Computed values

formula; symmetry; system; functional; remark; result; measured
rhombohedral Sb; -; biaxial ε_∥ = -0.75%, (10-10) plane; PBEsol; -; "lattice constant c 10.97 Å; density 6.827 g/cm³; mean distance to the nearest neighbour 2.923 Å; shortest distance from Sb to its first shell of neighbours 2.923 Å; longest distance from Sb to its first shell of neighbours 3.281 Å; strain normal to the (10-10) plane 0.694 %"; "unstrained Sb (R-3m): density = 6.62 g/cm³ (as-cast); unstrained Sb (arsenic structure, R-3m): a = 4.31, c = 11.279 Å (299 K, X-ray diffraction)"
S2 W1; P63/mmc; uniaxial strain ∥ [11-20]: +1%; PBE+D3(BJ); -; "lattice constant c 12.12 Å; density 7.821 g/cm³; mean distance to the nearest neighbour 2.405 Å; shortest distance from S to its first shell of neighbours 2.405 Å; longest distance from S to its first shell of neighbours 2.413 Å; mean transverse strain -0.169 %"; unstrained S2 W1 (P63/mmc): a = 3.153, c = 12.323 Å (diffraction), density = 7.6 g/cm³
alpha-CdIn2Se4; -; uniaxial strain ∥ [100]: -1.2%; PBEsol; -; "lattice constant c 5.942 Å; density 5.532 g/cm³; mean distance to the nearest neighbour 2.611 Å; shortest distance from Cd to its first shell of neighbours 2.639 Å; longest distance from Cd to its first shell of neighbours 2.639 Å; mean transverse strain 0.486 %"; "unstrained CdIn2Se4 (tP7 defect sphalerite superstructure, P-42m): a = 5.82, c = 5.82 Å; unstrained CdIn2Se4 (tetragonal pseudocubic, P-42m): density = 5.54 g/cm³"
Ba2 Hf1 S4; I4/mmm; biaxial ε_∥ = +1.5%, (100) plane; PBE; -; "lattice constant c 16.02 Å; density 4.850 g/cm³; mean distance to the nearest neighbour 2.702 Å; longest distance from Ba to its first shell of neighbours 3.539 Å; strain normal to the (100) plane -0.636 %"; unstrained Ba2 Hf1 S4 (I4/mmm): a = 4.834, c = 15.842 Å (powder X-ray diffraction)
Hf1 O6 Sr2 Ti1; Amm2; -; PBE; doubtful; "lattice constant c 5.846 Å; mean distance from the Hf site to its 6 nearest neighbours 2.069 Å"; -
La1 S1 Sb1 Zn1; P4/nmm; biaxial ε_∥ = -3%, (100) plane; r2SCAN; -; "lattice constant c 9.273 Å; density 5.930 g/cm³; mean distance to the nearest neighbour 2.749 Å; shortest distance from S to its first shell of neighbours 2.793 Å; longest distance from S to its first shell of neighbours 2.813 Å; strain normal to the (100) plane 4.020 %"; -
WC-type NbN; -; biaxial ε_∥ = -1.2%, (10-10) plane; PBEsol; -; "lattice constant c 2.821 Å; density 8.482 g/cm³; mean distance to the nearest neighbour 2.197 Å; shortest distance from Nb to its first shell of neighbours 2.197 Å; longest distance from Nb to its first shell of neighbours 2.209 Å; strain normal to the (10-10) plane 0.753 %"; "unstrained NbN (WC type, P-6m2): a = 2.95, c = 2.772 Å (N-deficient, NbN0.80-NbN0.90); unstrained NbN (fcc, Fm-3m): density = 8.4 g/cm³ (298 K)"
Fe2CoAu; P4/mmm; -4.5% biaxial strain in the (110) plane; PBE; doubtful; lattice constant c 5.366 Å; -
Al1 Ni1; R-3m; uniaxial strain ∥ [1-100]: -1.6%; PBEsol; -; "lattice constant c 11.60 Å; density 5.863 g/cm³; mean distance to the nearest neighbour 2.478 Å; shortest distance from Al to its first shell of neighbours 2.478 Å; longest distance from Al to its first shell of neighbours 2.727 Å; mean transverse strain 0.555 %"; unstrained Al1 Ni1 (Pm-3m): density = 5.86 g/cm³
Hf1 O9 Sr3 Ti2; P4/mmm; biaxial ε_∥ = +1%, (100) plane; r2SCAN; -; "lattice constant c 12.01 Å; density 5.874 g/cm³; mean distance to the nearest neighbour 2.136 Å; shortest distance from Hf to its first shell of neighbours 1.987 Å; longest distance from Hf to its first shell of neighbours 2.103 Å; strain normal to the (100) plane -0.516 %"; -
Sb2 Se1 Te2; R3m; uniaxial strain ∥ [1-100]: +1%; PBE+D3(BJ); doubtful; lattice constant c 28.97 Å; -
BaSrNb2O6; P4/mmm; +1% biaxial strain in the (100) plane; PBE; -; "lattice constant c 8.251 Å; density 6.045 g/cm³; mean distance to the nearest neighbour 2.217 Å; shortest distance from O to its first shell of neighbours 2.031 Å; longest distance from O to its first shell of neighbours 2.094 Å; strain normal to the (100) plane -0.495 %"; -
Au2 K1 O4 Rb1; Amm2; -; PBEsol; -; "lattice constant c 12.03 Å; density 5.874 g/cm³; shortest distance from Rb to its first shell of neighbours 2.732 Å; longest distance from Rb to its first shell of neighbours 2.912 Å"; -
Cr1 N1; I4/mmm; biaxial ε_∥ = -2.4%, (100) plane; PBEsol; -; "lattice constant c 3.962 Å; density 6.697 g/cm³; mean distance to the nearest neighbour 1.981 Å; shortest distance from N to its first shell of neighbours 1.981 Å; longest distance from N to its first shell of neighbours 2.033 Å; strain normal to the (100) plane 1.769 %"; unstrained Cr1 N1 (cubic, Fm-3m): density = 6.14 g/cm³ (theoretical)
ordered Ge0.5625Si0.4375; P3m1; biaxial ε_∥ = +1.5%, (10-10) plane; PBE; -; "lattice constant c 26.40 Å; density 3.893 g/cm³; mean distance to the nearest neighbour 2.426 Å; shortest distance from Si to its first shell of neighbours 2.381 Å; longest distance from Si to its first shell of neighbours 2.474 Å; strain normal to the (10-10) plane -0.606 %"; -
La1 Sb2 Sm1 Te2; P4mm; biaxial ε_∥ = +0.75%, (100) plane; PBEsol; -; "lattice constant c 9.371 Å; density 7.401 g/cm³; mean distance to the nearest neighbour 3.144 Å; shortest distance from La to its first shell of neighbours 3.195 Å; longest distance from La to its first shell of neighbours 3.423 Å; strain normal to the (100) plane -0.612 %"; -